Simulation summary

Crystal, Space group, Case, Theory, Result, expt.
Mn4 Sc1 Ti1, #123, -, PBEsol, lattice constant a 2.846 Å; lattice constant c 9.456 Å; density 6.777 g/cm³; mean distance to the nearest neighbour 2.465 Å, -
ordered Mg0.2Zn0.8Se0.8Te0.2, #44, -1.2% biaxial strain parallel to (001), r2SCAN, lattice constant a 4.063 Å; lattice constant b 4.064 Å; lattice constant c 29.42 Å; density 4.986 g/cm³; mean distance to the nearest neighbour 2.488 Å; shortest distance from Zn to its first shell of neighbours 2.462 Å, -
C2H2BClF3N, #2, P = 0.5 GPa, r2SCAN+D3(BJ), lattice constant a 7.312 Å; lattice constant b 7.338 Å; lattice constant c 9.008 Å; density 2.031 g/cm³; mean distance to the nearest neighbour 1.283 Å; shortest distance from N to its first shell of neighbours 1.142 Å, -
TaVSi2As2, P4mm, +3.6% biaxial strain in the (110) plane, r2SCAN, lattice constant a 3.489 Å; lattice constant c 7.945 Å; density 7.527 g/cm³; mean distance to the nearest neighbour 2.554 Å; shortest distance from V to its first shell of neighbours 2.594 Å; longest distance from V to its first shell of neighbours 2.851 Å, -
BSb, P42/mnm, -, HSE06, lattice constant a 6.393 Å; lattice constant c 3.690 Å; density 5.838 g/cm³; mean distance to the nearest neighbour 2.245 Å; shortest distance from Sb to its first shell of neighbours 2.245 Å; longest distance from Sb to its first shell of neighbours 2.293 Å, -
Sr3BiO6, R-3, +1% uniaxial strain along [0001], r2SCAN, lattice constant a 6.209 Å; lattice constant c 14.95 Å; density 5.666 g/cm³; mean distance to the nearest neighbour 2.217 Å; shortest distance from Bi to its first shell of neighbours 2.104 Å; longest distance from Bi to its first shell of neighbours 2.104 Å, -
CdMoN2, P63mc, -1% uniaxial strain along [0001], r2SCAN, lattice constant a 2.972 Å; lattice constant c 12.47 Å; density 8.226 g/cm³; mean distance to the nearest neighbour 2.104 Å; shortest distance from Mo to its first shell of neighbours 2.078 Å; longest distance from Mo to its first shell of neighbours 2.128 Å, -
C21H12OS2, P2/c, -, r2SCAN+D3(BJ), lattice constant a 16.84 Å; lattice constant b 6.360 Å; density 1.551 g/cm³; mean distance to the nearest neighbour 1.193 Å; β of the conventional cell 91.82 °, "a = 16.974, b = 6.496, c = 7.115 Å (single crystal, 293 K, single-crystal X-ray diffraction, on the paper's own axes)"
Co1 In1 Rh1 Ti1, #119, -, PBEsol, lattice constant a 4.345 Å; lattice constant c 6.143 Å; density 9.294 g/cm³; mean distance to the nearest neighbour 2.660 Å, -
Mg1 Pb1 S1 Se1, #160, -, r2SCAN, lattice constant a 4.005 Å; lattice constant c 80.85 Å; density 6.077 g/cm³; mean distance to the nearest neighbour 2.808 Å; shortest distance from Pb to its first shell of neighbours 2.922 Å; longest distance from Pb to its first shell of neighbours 3.038 Å, -
moganite (silicon dioxide), -, uniaxial strain ∥ [100]: +3%, r2SCAN, lattice constant a 14.22 Å; lattice constant b 4.849 Å; lattice constant c 8.853 Å; density 2.557 g/cm³; mean distance to the nearest neighbour 1.612 Å; shortest distance from O to its first shell of neighbours 1.609 Å, unstrained SiO2 (phase not stated): density 2.65 g/cm³ (crystalline)
Al1 Nb1 O6 Pb2, #38, -, r2SCAN, lattice constant a 7.817 Å; lattice constant b 5.604 Å; lattice constant c 5.619 Å; density 8.505 g/cm³; mean distance to the nearest neighbour 2.036 Å, -
PtO2, Pa-3, -2.4% biaxial strain in the (111) plane, r2SCAN, lattice constant a 4.881 Å; density 12.98 g/cm³; mean distance to the nearest neighbour 1.984 Å; shortest distance from O to its first shell of neighbours 1.970 Å; longest distance from O to its first shell of neighbours 2.017 Å; strain normal to the (111) plane 1.629 %, unstrained PtO2 (P-3m1): density 10.2 g/cm³
Ca1 S3 Sb1, #148, -, r2SCAN+D3(BJ), lattice constant a 6.754 Å; lattice constant c 20.04 Å; density 3.248 g/cm³; mean distance to the nearest neighbour 2.449 Å, -
Cu1 K1 Mg1 S2, #13, -, PBEsol, lattice constant a 7.082 Å; lattice constant b 5.281 Å; lattice constant c 6.413 Å; density 2.763 g/cm³; mean distance to the nearest neighbour 2.419 Å; β of the conventional cell 106.8 °, -
post-perovskite iron(III) oxide, -, -, r2SCAN, lattice constant a 2.834 Å; lattice constant b 9.401 Å; lattice constant c 7.204 Å; density 5.527 g/cm³; mean distance to the nearest neighbour 2.006 Å, "Fe2O3 (hematite, R-3c): density 5.26 g/cm³ (from specific gravity)"
Pd10Au2In3Bi, Pmmm, -, r2SCAN, lattice constant a 5.785 Å; lattice constant b 5.837 Å; lattice constant c 7.903 Å; density 12.52 g/cm³; mean distance to the nearest neighbour 2.835 Å, -
Ba1 Cd1 Na1 Sb1, #216, -, r2SCAN, lattice constant a 8.073 Å; density 4.979 g/cm³; mean distance to the nearest neighbour 3.496 Å, -
Au1 F5 Mg1, #2, -, PBEsol, lattice constant a 3.806 Å; lattice constant b 5.015 Å; lattice constant c 5.416 Å; density 5.424 g/cm³, -
Mo1 S2 Te2 Ti1, #187, -, r2SCAN+rVV10, lattice constant a 3.384 Å; lattice constant c 13.37 Å; density 5.800 g/cm³; mean distance to the nearest neighbour 2.595 Å, -
Np1 Pd3, #194, -, PBEsol, lattice constant a 5.749 Å; lattice constant c 9.446 Å; density 13.67 g/cm³; mean distance to the nearest neighbour 2.836 Å, "a = 5.767, c = 9.544 Å"
Ir1 Nb3, #223, uniaxial strain ∥ [111]: -0.5%, r2SCAN, lattice constant a 5.144 Å; density 11.49 g/cm³; mean distance to the nearest neighbour 2.647 Å; shortest distance from Ir to its first shell of neighbours 2.870 Å; longest distance from Ir to its first shell of neighbours 2.881 Å; mean transverse strain 0.168 %, "unstrained Ir1 Nb3 (A15, Pm-3n): a = 5.131 Å (298 K); unstrained Ir1 Nb3 (Pm-3n): density 11.52 g/cm³"
LaNiRhSn2, P4/nmm, -4.5% biaxial strain in the (001) plane, r2SCAN, lattice constant a 4.253 Å; lattice constant c 11.12 Å; density 8.883 g/cm³; mean distance to the nearest neighbour 2.715 Å; shortest distance from Sn to its first shell of neighbours 2.561 Å; longest distance from Sn to its first shell of neighbours 2.602 Å, -
Ge1 Nb1 Si1 Zr1, #47, +1% biaxial strain parallel to (100), r2SCAN, lattice constant a 3.733 Å; lattice constant b 3.862 Å; lattice constant c 4.902 Å; density 6.693 g/cm³; mean distance to the nearest neighbour 2.686 Å; shortest distance from Si to its first shell of neighbours 2.686 Å, -
CoRu2Sb, Fm-3m, -, PBEsol, lattice constant a 6.100 Å; density 11.20 g/cm³; mean distance to the nearest neighbour 2.641 Å; shortest distance from Ru to its first shell of neighbours 2.641 Å; longest distance from Ru to its first shell of neighbours 2.641 Å, -
sulphur trioxide (SO3), #14, +3% biaxial strain parallel to (001), r2SCAN+D3(BJ), lattice constant a 6.215 Å; lattice constant b 4.157 Å; lattice constant c 8.792 Å; density 2.518 g/cm³; mean distance to the nearest neighbour 1.459 Å; shortest distance from O to its first shell of neighbours 1.402 Å, "SO3 (P21/c): a = 6.2, b = 4.06, c = 9.31 Å (X-ray diffraction, on the paper's own axes); unstrained SO3 (asbestos-like form, P21/c): density 2.42 g/cm³"
ordered Cd0.25Hg0.25Zn0.5S0.75Se0.25, #8, -, HSE06, lattice constant a 14.98 Å; lattice constant b 4.042 Å; lattice constant c 7.031 Å; density 5.458 g/cm³; mean distance to the nearest neighbour 2.418 Å; β of the conventional cell 117.8 °, -
stannous oxide (SnO), #87, -, r2SCAN+rVV10, lattice constant a 10.21 Å; lattice constant c 3.259 Å; density 5.262 g/cm³; mean distance to the nearest neighbour 2.104 Å; shortest distance from O to its first shell of neighbours 2.104 Å; longest distance from O to its first shell of neighbours 2.129 Å, "SnO (tP4, P4/nmm): density 6.45 g/cm³"
C6H5ClN2, #2, P = 2 GPa, r2SCAN+D3(BJ), lattice constant a 6.011 Å; lattice constant b 6.991 Å; lattice constant c 7.955 Å; density 1.650 g/cm³; mean distance to the nearest neighbour 1.168 Å; shortest distance from N to its first shell of neighbours 1.062 Å, "C6H5ClN2 (P-1): a = 6.617, b = 7.655, c = 8.35 Å (single crystal, 123 K, single-crystal X-ray diffraction, on the paper's own axes)"
3R-tungsten disulphide, -, -, HSE06+D3, lattice constant a 3.144 Å; lattice constant c 18.93 Å; density 7.622 g/cm³; mean distance to the nearest neighbour 2.391 Å; shortest distance from W to its first shell of neighbours 2.391 Å; longest distance from W to its first shell of neighbours 2.391 Å, "a = 3.158, c = 18.49 Å (3R), density 7.73 g/cm³ (3R)"
N3 Ti4, #139, P = 5 GPa, r2SCAN, lattice constant a 4.188 Å; lattice constant c 8.453 Å; density 5.230 g/cm³; mean distance to the nearest neighbour 2.054 Å; shortest distance from N to its first shell of neighbours 1.997 Å; longest distance from N to its first shell of neighbours 2.113 Å, -
lithium tetrachlorogallate (LiGaCl4), #82, P = 1 GPa, HSE06, lattice constant a 5.458 Å; density 2.387 g/cm³, -